DFT results

Task: estimate the PBEsol result for MgCdSSe (Pmm2).
Answer: V/N 25.4 Å³/atom

Task: estimate the PBE+D3(BJ) result for Sr₂N (R-3m).
Answer: V/N 28.6 Å³/atom

Task: estimate the PBEsol result for ordered Zr₀.₂₅Ti₀.₇₅O₂ (P2/m) (-3% biaxial strain in the (010) plane).
Answer: V/N 10.5 Å³/atom

Task: estimate the r²SCAN result for SnSiO4 (R-3m).
Answer: V/N 22.3 Å³/atom

Task: estimate the PBEsol result for HfZrMo₂N₄ (Pmm2) (+1% biaxial strain in the (001) plane).
Answer: V/N 10.8 Å³/atom

Q: What does PBEsol give for Rh?
A: The V/N is 13.6 Å³/atom.
As measured, it has a volume of 13.75 Å³/atom (diffraction).

Task: estimate the PBE+D3(BJ) result for ZrSn₃Se₈ (P-3m1) (+3% uniaxial strain along [1-100]).
Answer: V/N 25.5 Å³/atom

Task: estimate the PET-OMAD-S (machine-learned potential) result for LiCdC₁₂ (P6/mmm).
Answer: V/N 12.5 Å³/atom

Task: estimate the SevenNet-l3i5 (machine-learned potential) result for KSrZrNbO₆ (F-43m).
Answer: V/N 14.1 Å³/atom

Task: estimate the SevenNet-0 (machine-learned potential) result for In₃PAsSb (Cm) (+1.5% uniaxial strain along [100]).
Answer: V/N 30.8 Å³/atom

Task: estimate the MACE-MPA-0+D3(BJ) (machine-learned potential) result for InB₂P₃ (R3) (+2% biaxial strain in the (11-20) plane).
Answer: V/N 15.8 Å³/atom

Q: What does RPBE give for ordered Zr₀.₅Ti₀.₅H (Pmmm)?
A: The V/N is 11.8 Å³/atom.

Task: estimate the PET-MAD-S 1.6 (machine-learned potential) result for ordered WSi₁.₅Ge₀.₅ (Amm2) (+1.6% biaxial strain in the (001) plane).
Answer: V/N 14.1 Å³/atom

Q: What does PBE+U give for NiBF5 (P4/n)?
A: The V/N is 11.5 Å³/atom.

Q: What does PBE+D3(BJ) give for W₂MoReSe₈ (Pm) (-1.2% uniaxial strain along [100])?
A: The V/N is 20.1 Å³/atom.

Task: estimate the LDA result for L12 Pd₃Fe.
Answer: V/N 13.6 Å³/atom

Task: estimate the PBEsol result for TiVN2 (Pmm2) (-1% biaxial strain in the (010) plane).
Answer: V/N 8.9 Å³/atom

Q: What does LDA give for GeSSe (P3m1) (+1% uniaxial strain along [1-100])?
A: The V/N is 20.1 Å³/atom.

Task: estimate the PBE result for Ba₂BiTaS₆ (R-3).
Answer: V/N 26.7 Å³/atom

Task: estimate the r2SCAN+D3(BJ) result for HfZr2S3Se3 (P3m1) (-4.5% uniaxial strain along [11-20]).
Answer: V/N 23.2 Å³/atom

Task: estimate the r²SCAN result for WNbCo₆ (P4/mmm).
Answer: V/N 11.5 Å³/atom

Task: estimate the PBE+D3(BJ) result for Tl (Fm-3m).
Answer: V/N 29.3 Å³/atom
As measured, Tl (P63/mmc) has a volume of 28.57 Å³/atom (297 K, diffraction).

Task: estimate the r²SCAN result for ZrSi (Cmmm).
Answer: V/N 18.3 Å³/atom
In experiments on ZrSi (Cmcm), the volume is 17.49 Å³/atom (diffraction).

Q: What does PET-OMat-S (machine-learned potential) give for Ba₂ZrTiO₆ (Pmm2) (-0.8% uniaxial strain along [100])?
A: The V/N is 14.3 Å³/atom.

Task: estimate the PBEsol result for beta-MnO₂ (+1.2% biaxial strain in the (001) plane).
Answer: V/N 9.1 Å³/atom
In the lab, unstrained MnO2 (P42/mnm) shows a volume of 9.30 Å³/atom (diffraction).

Task: estimate the LDA result for Sb (Pm-3m) (at 2 GPa).
Answer: V/N 27.5 Å³/atom
Measurements on Sb (Pm-3m) at ambient pressure find a volume of 31.55 Å³/atom (diffraction).

Task: estimate the r²SCAN result for Zr₃TiO₆Se₂ (Pm).
Answer: V/N 15.2 Å³/atom

Q: What does PBEsol give for Ni₃Fe₂S₂ (R-3m)?
A: The V/N is 12.6 Å³/atom.

Q: What does PBEsol give for Cu2CdTiTe4 (I-42m) (-0.5% uniaxial strain along [110])?
A: The V/N is 28.7 Å³/atom.

Q: What does PET-OMat-S (machine-learned potential) give for ordered Cd₀.₅Zn₂.₅P₂ (P-42m)?
A: The V/N is 19.7 Å³/atom.

Q: What does PBEsol give for AuAgIn (F-43m)?
A: The V/N is 21.6 Å³/atom.

Task: estimate the PBEsol result for HfAl (Pmma).
Answer: V/N 18.3 Å³/atom